Calculated properties

Compound	Symmetry	System	experimental value	Method	Remark	Result
VTi3Si4	Pmmm	-	-	PET-OMAD-S (machine-learned potential)	-	average volume per atom 13.8 A^3/atom
orthorhombic perovskite ScAlO3	-	-1.2% biaxial strain in the (001) plane	-	DFT (PBE)	-	total energy per atom referenced to zero strain 3.859 meV per atom; mean in-plane stress (negative in compression) -5.129 GPa
orthorhombic NaTaO3	Pnma, orthorhombic	-2% uniaxial strain along [001]	unstrained NaTaO3 (Pnma): volume 12.54 Å³/atom (diffraction)	PET-OMat-S (machine-learned potential)	-	average volume per atom 12.0 A^3/atom
MgCd3Zn2S6	P3m1, trigonal	+1.5% uniaxial strain along [1-100]	-	HSE06@PBE	-	theoretical lowest direct band-gap energy E_dir 2.234 eV
Sn3GeO8	I-42m	-	-	PBE0	-	theoretical lowest direct band-gap energy E_dir 3.461 eV
Pd4GeSi	C2/m	-	-	MACE-MPA-0 (machine-learned potential)	doubtful	average volume per atom 16.3 A^3/atom
SnSi5	P3m1, trigonal	-	-	DFT (PBE)	-	lowest Γ-point phonon frequency excluding acoustic modes (imaginary reported as negative) 67.14 cm^-1
Li2AgBi	Fm-3m, cubic	-	-	RPBE	-	DOS near EF (about ±0.2 eV) 0.330 states/eV per atom; average vF 6.556 10⁵ m/s